Computed values

## SbO$_2$IF$_8$ in P2$_1$/c, at p = 6 GPa
PET-MAD-S 1.6+D3(BJ) (machine-learned potential) results
volume: 11 Å³ per atom
experimental value: SbO2IF8 (P21/c) at ambient pressure: volume 14.60 Å³/atom (diffraction)

## NbCr$_2$Se$_5$S in Cm, +0.5% strain applied along the [010] axis
rev-vdW-DF2 results
volume: 20 Å³ per atom